First-principles data

DFT-HSE06 run on YCu3S3 (space group R-3, rhombohedral) finished: bulk modulus in HSE06 = 75 GPa, shear modulus in HSE06 = 39 GPa, Young's modulus in HSE06 = 99 GPa
DFT-HSE06 run on LiLaO2 (space group P21/c, monoclinic) finished: bulk modulus in HSE06 = 107 GPa, shear modulus in HSE06 = 53 GPa, Young's modulus in HSE06 = 136 GPa
DFT-HSE06 run on Zr3GeO8 (space group I-42m, tetragonal) finished: bulk modulus in HSE06 = 221 GPa, shear modulus in HSE06 = 61 GPa, Young's modulus in HSE06 = 169 GPa
DFT-HSE06 run on TiSnO4 (space group Cmmm, orthorhombic) finished: bulk modulus in HSE06 = 227 GPa, shear modulus in HSE06 = 114 GPa, Young's modulus in HSE06 = 292 GPa
DFT-HSE06 run on NdCu3S3 (space group P-31m, trigonal) finished: bulk modulus in HSE06 = 75 GPa, shear modulus in HSE06 = 36 GPa, Young's modulus in HSE06 = 93 GPa
DFT-HSE06 run on KSr2BiF8 (space group I4/mmm) finished: bulk modulus in HSE06 = 65 GPa, shear modulus in HSE06 = 30 GPa, Young's modulus in HSE06 = 78 GPa
DFT-HSE06 run on BiNbO4 (space group Pnna, orthorhombic) finished: bulk modulus in HSE06 = 84 GPa, shear modulus in HSE06 = 30 GPa, Young's modulus in HSE06 = 80 GPa
DFT-HSE06 run on CeSiO4 (space group I41/amd) finished: bulk modulus in HSE06 = 177 GPa, shear modulus in HSE06 = 66 GPa, Young's modulus in HSE06 = 175 GPa; vs experiment: bulk modulus 171 GPa (zircon, powder, 300 K, high-pressure synchrotron XRD)
DFT-HSE06 run on Na4Ni5O10 (space group P-1) finished: bulk modulus in HSE06 = 123 GPa, shear modulus in HSE06 = 72 GPa, Young's modulus in HSE06 = 180 GPa
DFT-HSE06 run on gurimite (Ba3V2O8) finished: bulk modulus in HSE06 = 74 GPa, shear modulus in HSE06 = 32 GPa, Young's modulus in HSE06 = 84 GPa
DFT-HSE06 run on PbZrO4 (space group P2/c, monoclinic) finished: bulk modulus in HSE06 = 164 GPa, shear modulus in HSE06 = 66 GPa, Young's modulus in HSE06 = 175 GPa
DFT-HSE06 run on Mg2VN3 (space group Cmc21) finished: bulk modulus in HSE06 = 140 GPa, shear modulus in HSE06 = 61 GPa, Young's modulus in HSE06 = 160 GPa